Calculated properties

Within WC, intermetallic MgZrRuIn [No. 99] is found to have a computed band gap of 0.00 eV. intermetallic RuNi [No. 166] was studied in SevenNet-0 (machine-learned potential), where its volume equals 12.6 Å³ per atom. indium gallium aluminum antimonide (InGaAlSb3) [No. 1] (Cm-ordered, unlike-pair fraction 71%) was studied in HSE06@PBE, where its computed band gap equals 0.84 eV. ordered Ga0.5In1.5O3 [No. 8] was studied in r2SCAN (remark: doubtful: it includes the strain energy of another functional's geometry), where its formation energy equals -1.80 eV per atom. hafnium niobium tantalum carbide (Hf2Nb2TaC5) [No. 160] was studied in PBEsol, where its formation energy equals -0.82 eV per atom. Within PBEsol, strontium magnesium chromium oxide (Sr4MgCr3O10) [No. 119] (remark: doubtful) is found to have a largest spin moment on one atom of 2.468 μB. Within PBEsol, MnP-type nickel germanide (uniaxial [100] strain of -0.8%) is found to have a longest distance from Ge to its first shell of neighbours of 2.489 Å. As measured, unstrained Se (P3221) has a smallest direct gap of 1.95 eV (at an unstated temperature). t-selenium (+0.8% (10-10) biaxial strain) was studied in vdW-DF-cx, where its computed smallest direct gap equals 0.310 eV. intermetallic LaAg2 [No. 74] (+2% (010) biaxial strain) was studied in PBEsol, where its volume equals 23.5 Å³ per atom. When unstrained Cs2LiIrC6N6 (Fm-3m) is measured, the volume is 19.25 Å³/atom (diffraction). Within PBEsol, Cs2LiIrC6N6 [Fm-3m] (+1.2% biaxial strain in the (001) plane) is found to have a volume of 19.4 Å³ per atom. LuTaO4 [I-4m2] was studied in PBE, where its elastic constant C44 equals 4.38 GPa. A freestanding sheet of antimony trisulfide (Sb2S3) (isotropic in-plane strain of -2%) was studied in HSE06, where its ionization energy equals 6.54 eV. Within PBE, GeTi3O8 [No. 12] is found to have a mean distance from the Ti site to its 6 nearest neighbours of 1.974 Å. Within GFN1-xTB (tight binding), ordered W0.25Mo0.75S2 [No. 25] (-2% (010) biaxial strain) (remark: doubtful: it relaxed to a cell whose proportions differ from the given one's by over 8%) is found to have an electron effective mass of 0.97 electron masses. ordered Hf0.375Ti0.625N [No. 99] was studied in SevenNet-l3i5 (machine-learned potential) (remark: without LO-TO splitting), where its highest zone-center phonon equals 567 cm⁻¹. lanthanum scandium iron oxide (LaSc2FeO6) [No. 155] was studied in PBE, where its hole mass (harmonic mean over directions) equals 1.256 m_e and its largest spin moment on one atom equals 3.917 μB. Within r2SCAN, yttrium palladium germanide (YPdGe) [No. 216] is found to have a bulk modulus of 96 GPa. rock salt cadmium sulfide [No. 225] was studied in LDA (remark: doubtful: it includes the strain energy of another functional's geometry), where its energy relative to the wurtzite structure equals 67.88 meV/atom. Within PBE, Mo3Ru3Ge2Si [No. 174] is found to have a density of states within about 0.2 eV of the Fermi level of 1.038 states/eV per atom. Within PBE, Al2NP [P3m1] (on the lattice of Ga2NP) is found to have a mean distance to the nearest neighbour of 2.068 Å and a mean distance from the Al site to its first shell of neighbours of 2.140 Å. indium gallium aluminum nitride (InGaAl2N4) [No. 6] was studied in PBE, where its computed smallest direct gap equals 1.578 eV. ordered Mg0.5Cd0.5Se [No. 160] (using the MgCdS2 cell parameters) was studied in PBE, where its bulk modulus equals 80 GPa. Within vdW-DF2, Hf4PtS2Se8 [P3m1] is found to have a computed smallest direct gap of 1.082 eV. Within PBEsol, NiZnSn2 [P-3m1] is found to have an elastic Debye temperature of 278.9 K.